Computed values

Formula; Symmetry; System; experiment; Theory; Remark; Result
TiO2(B); C2/m, monoclinic; -; a = 12.197, b = 3.754, c = 6.535 Å (on the paper's own axes); PBE; -; "unit-cell edge length a 12.27 angstrom; b lattice parameter 3.755 angstrom; c-axis length 6.625 angstrom"
PdNiGeSi; Pmc21; -; -; SevenNet-0 (machine-learned potential); -; heat of formation -0.46 eV atom⁻¹
orthorhombic CoNiSi; Pnma, orthorhombic; (010) face, 3.6 Å thick film; -; PBEsol; -; calculated VBM–CBM gap 0.00 eV
hexagonal LaNbGe3; P63/mmc, hexagonal; -; -; SevenNet-0 (machine-learned potential); -; volume 21.0 Å³/atom
1T-HfS2; P-3m1; sheet, 3 layers; -; PBE+D3(BJ); -; cleavage energy E_cl 0.42 J m⁻²
monoclinic LaLu5Sc2O12; Cm, monoclinic; -; -; MACE-MPA-0+D3(BJ) (machine-learned potential); -; volume 13.2 Å³/atom
orthorhombic Cd3SeS2; Imm2, orthorhombic; -; -; PBEsol; -; "m_h* (harmonic average over directions) 0.224 m0; maximum zone-centre phonon frequency ω_max of the modelled cell 285.0 1/cm; formation energy referenced to the F-43m phases of CdSe and CdS 3.179 meV per atom"
PbSi5C6; P31m; (10-10) surface, 14.4 Å film; -; PBE; -; E_surf 2.29 J m⁻²
HfTiSe2Te2; P3m1; As substituting for Se (next to 3 Hf), 25% As; -; PBE+D3(BJ); -; "unit-cell edge length a 3.647 angstrom; c-axis length 12.48 angstrom; average distance from the dopant site to its 3 nearest neighbors 2.662 angstrom; volume change per atom -2.907 %"
Sn3PbSe4; Pm-3m; -; -; PET-OMat-S (machine-learned potential); -; "v_L (polycrystal) 3.440 km s⁻¹; S-wave velocity of the polycrystalline material 1.862 km s⁻¹; Θ_D (elastic) 202.7 K"
trigonal NbSi2C3; P3m1, trigonal; -; -; PBEsol; -; volume 11.5 Å³/atom
hexagonal TaSiC2; P63mc, hexagonal; substitutional P on the C site (next to 3 Si and 1 Ta), 1/16 substitution; -; PBEsol; -; "unit-cell edge length a 3.212 angstrom; c-axis length 11.19 angstrom; average distance from the dopant site to its 4 nearest neighbors 2.258 angstrom; volume change per atom 2.871 %"
tetragonal GeSc2Te4; I-4m2, tetragonal; (100) face, 5.9 Å thick film; -; PBE; -; ionization energy 5.00 eV
β-NiAs2; -; (100) face, 4.7 Å thick film; -; PBE; doubtful; density of states N(E) averaged over approximately E_F ± 0.2 eV 0.666 states/eV per atom
CoFe; -; (010) surface slab, ~10 Å slab cut parallel to {110} of the cubic parent structure, with Ru occupying the outermost Fe sites; -; PW91; -; net magnetization 1.82 μ_B/atom
hcp Pb; P63/mmc, hexagonal; (10-10) face, 17.9 Å thick film; Pb (Fm-3m): mean surface energy = 0.56 J/m² (generally measured just below the melting point); PBEsol; -; E_surf 0.39 J m⁻²
C54-TiSi2; -; (001) face, 4.3 Å thick film; -; LDA; -; density of states N(E) averaged over approximately E_F ± 0.2 eV 0.795 states/eV per atom
orthorhombic GaAl3P4; Pmn21, orthorhombic; -; -; r2SCAN; -; "unit-cell edge length a 3.868 angstrom; b lattice parameter 15.46 angstrom; c-axis length 5.465 angstrom"
hcp Al; P63/mmc, hexagonal; Mn substitutional, 1/48 substitution; -; LDA; doubtful: it includes the strain energy of another functional's geometry; substitutional energy 0.05 eV
monoclinic Ni3Al4; C2/m, monoclinic; -; -; PBEsol; -; heat of formation -0.41 eV atom⁻¹
phenacite-type Ge3N4; -; (0001) face, 6.2 Å thick film; -; PBEsol; -; E_surf 2.09 J m⁻²
orthorhombic GaCl2; Pnna, orthorhombic; (001) face, 9.5 Å thick film; -; PET-MAD-S 1.6 (machine-learned potential); -; E_surf 0.07 J m⁻²
tetragonal LiMg6MnO8; P4/mmm, tetragonal; substitutional H on the O site (next to 6 Mg), 1/16 substitution; -; HSE06; -; "M_tot per cell 9 Bohr magnetons; maximum atom-resolved spin moment 3.788 Bohr magnetons"
monoclinic BiSb3Se2Te4; Cm, monoclinic; ultrathin sheet, 2-layer-thick film; -; PET-MAD-S 1.6+D3(BJ) (machine-learned potential); -; cleavage energy E_cl 0.35 J m⁻²